Calculated properties

When GaAlAsP (space group I212121) is calculated with r2SCAN, the formation energy from the elements is -0.6 eV per atom.
When PtCu (space group Cmmm) (under an applied pressure of 12 GPa) is calculated with PBE, the volume is 13 A^3/atom.
We ran optB88-vdW on SiO2 (space group C2) (uniaxially strained by -2% along [010]) and found that its volume is 17 A^3/atom. When unstrained SiO2 (P3221) is measured, the volume is 12.54 Å³/atom (diffraction).
We ran PBE on Cu2NiO3 (space group P42/mmc) (uniaxially strained by +2.4% along [110], zero transverse strain) and found that its average nearest-neighbor distance ⟨d_NN⟩ is 1.943 Å, its minimum first-shell coordination distance d_min of Ni is 1.914 Å and its d_max from Ni to its first coordination shell is 1.914 Å.